Computed values

IrPt2PdSi4 (No. 6), Al substitutional on Si (site 4 of 4), 25% Al substitution by DFT (PBE) → lattice constant a 5.542 Å, lattice constant b 3.570 Å, lattice constant c 6.162 Å, mean distance from the doped site to its 8 nearest neighbours 2.613 Å, change in volume per atom 1.355 %
FeNi (No. 187) by DFT (PBE) → lattice constant a 2.513 Å, lattice constant c 4.128 Å, density 8.422 g/cm³, mean distance to the nearest neighbour 2.513 Å, shortest distance between two atoms 2.513 Å [measured: FeNi (tetrataenite, P4/mmm): density 8.28 g/cm³]
RbCl (Cmmm), Ba substituting for Rb, under -1.2% of biaxial strain in the (110) plane, 25% Ba by DFT (PBEsol) → lattice constant a 5.432 Å, lattice constant b 5.477 Å, lattice constant c 3.841 Å, mean distance from the doped site to its 8 nearest neighbours 3.336 Å, change in volume per atom -0.876 %
β-lithium aluminum hydride by DFT (PBEsol) → lattice constant a 4.508 Å, lattice constant c 9.916 Å
ordered Ge0.7Si0.3 (No. 8) by DFT (PBEsol) → lattice constant a 6.871 Å, lattice constant b 3.968 Å, lattice constant c 16.33 Å
Mg2SnSiN4 (No. 82) by DFT (PBEsol) → lattice constant a 4.711 Å, lattice constant c 8.799 Å
CuCr2Se4 (I41/amd), Fe substituting for Cu, 1 in 4 by DFT (PBEsol) → lattice constant a 7.246 Å, lattice constant c 10.25 Å, mean distance from the doped site to its 4 nearest neighbours 2.334 Å, change in volume per atom 0.741 %
MgSb2O6 (P42/mnm), N substituting for O (site 1 of 2), 1 in 24 by DFT (r2SCAN) → lattice constant a 4.681 Å, lattice constant c 9.285 Å, mean distance from the doped site to its 3 nearest neighbours 2.060 Å, change in volume per atom 0.782 %
tantalum pentoxide (No. 65), Ti substitutional on Ta, substituted fraction x = 1/8 by DFT (PBE) → lattice constant a 3.867 Å, lattice constant b 13.08 Å, lattice constant c 3.897 Å, mean distance from the doped site to its 6 nearest neighbours 2.004 Å, change in volume per atom -0.462 %
Al2NP (No. 160), O substitutional on N, 6.25% O substitution by PBE+D3(BJ) → lattice constant a 3.467 Å, lattice constant c 17.29 Å, mean distance from the doped site to its 4 nearest neighbours 2.231 Å, change in volume per atom 0.684 %
silicon carbide (No. 187) by rev-vdW-DF2 → lattice constant a 3.097 Å, lattice constant c 6.644 Å, density 2.412 g/cm³, mean distance to the nearest neighbour 1.788 Å, mean spacing of the layers 3.322 Å [measured: SiC (6H, P63mc): density 3.21 g/cm³ (calculated from cell, X-ray)]
Mo2ReS3Se3 (No. 8) by PBE+D3(BJ) → lattice constant a 12.57 Å, lattice constant b 3.186 Å, lattice constant c 9.644 Å, density 7.194 g/cm³, mean distance to the nearest neighbour 2.435 Å, β of the conventional cell 121.8 °
ordered Ge1.5Si1.5N4 (No. 146) by DFT (PBE) → lattice constant a 9.445 Å, lattice constant c 5.800 Å
zinc oxide (No. 71), (110) biaxial strain, ε∥ = -1% by DFT (PBE) → lattice constant a 3.037 Å, lattice constant b 3.079 Å, lattice constant c 4.295 Å
Ge2Si2C (R3m), Ga substituting for Si (site 1 of 4), 25% Ga by DFT (PBEsol) → lattice constant a 3.553 Å, lattice constant c 46.55 Å, mean distance from the doped site to its nearest neighbour 1.991 Å, change in volume per atom 0.206 %
AuCu3 (No. 187) by DFT (PBEsol) → lattice constant a 2.681 Å, lattice constant c 8.414 Å
TiNbCN (R3m), Cl substituting for C, 7.69% Cl by DFT (r2SCAN) → lattice constant a 3.108 Å, lattice constant c 15.30 Å, mean distance from the doped site to its 6 nearest neighbours 2.480 Å, change in volume per atom 2.217 %
Hf3Zr2N5 (C2/m), Sc substituting for Zr, 1 in 6 by DFT (PBE) → lattice constant a 5.574 Å, lattice constant b 3.219 Å, lattice constant c 13.29 Å, mean distance from the doped site to its 6 nearest neighbours 2.274 Å, change in volume per atom -0.388 %
antimonselite (antimony selenide) by rVV10 → lattice constant a 12.12 Å, lattice constant b 4.085 Å, lattice constant c 11.65 Å, density 5.529 g/cm³, mean distance to the nearest neighbour 2.717 Å, mean spacing of the layers 6.062 Å [measured: a = 11.68 Å (300 K, on the paper's own axes), density 5.84 g/cm³ (orthorhombic)]
tungsten disulfide, two-dimensional structure by DFT (PBEsol) → lattice constant a 3.150 Å, lattice constant b 5.663 Å, mean distance to the nearest neighbour 2.408 Å, height between the outermost atoms 3.479 Å, mean distance from S to its 3 nearest neighbours 2.432 Å
WTiSiGe (No. 25) by DFT (r2SCAN) → lattice constant a 3.094 Å, lattice constant b 8.073 Å, lattice constant c 4.837 Å
hcp Ag (P63/mmc), under -0.75% of biaxial strain in the (0001) plane by DFT (PBE) → lattice constant a 2.911 Å, lattice constant c 4.835 Å [measured: unstrained Ag (P63/mmc): a = 2.93, c = 4.79 Å (diffraction)]
Hf2Zr2WC5 (No. 166), N substitutional on C (next to 6 Zr), 20% N substitution by DFT (PBEsol) → lattice constant a 3.222 Å, lattice constant c 39.28 Å, mean distance from the doped site to its 6 nearest neighbours 2.301 Å, change in volume per atom -1.444 %
Zr2CS MAX phase (P63/mmc), N substituting for C, 12.5% N by DFT (r2SCAN) → lattice constant a 3.425 Å, lattice constant c 12.16 Å, mean distance from the doped site to its 6 nearest neighbours 2.322 Å, change in volume per atom -0.490 %